Calculated properties

Task: estimate the DFT (r2SCAN) result for Ti$_{2}$PbRb$_{2}$O$_{6}$ [I4/mmm, tetragonal].
Answer: modulus of elasticity in shear 34 GPa and Young's modulus of elasticity 90 GPa

Task: estimate the r2SCAN+U result for the (110) surface of Cd2Ta2O7 [Fd-3m].
Answer: IP 6.17 eV

Q: What does DFT (r2SCAN) give for Tc$_{3}$P [C2/m, monoclinic]?
A: The heat of formation is -0.34 eV atom⁻¹.

Q: What does DFT (r2SCAN) give for ZnNb35O36 [Pmmm]?
A: The bulk modulus K is 252 GPa.

Q: What does hybrid DFT (HSE06) give for SnLa$_{2}$O [I-42d, tetragonal]?
A: The theoretical electronic band gap is 0.12 eV.

Q: What does DFT (r2SCAN) give for the (010) surface of LiAlMo2N4 [Pnnm]?
A: The surface energy γ is 2.44 J/m2.

Task: estimate the the study of doping limits (r2SCAN, against HSE06's band edges) result for AlAc$_{2}$P$_{3}$ [Pnma, orthorhombic].
Answer: p-type doping limit above the VBM 0.08 eV and depth of the n-type pinning level below the bottom of the conduction band -1.38 eV

Task: estimate the DFT (r2SCAN) result for B2 AuMg [Pm-3m, cubic].
Answer: cell volume per atom 17.5 A^3/atom
Experimentally, AuMg (Pm-3m) has a volume of 17.31 Å³/atom (diffraction).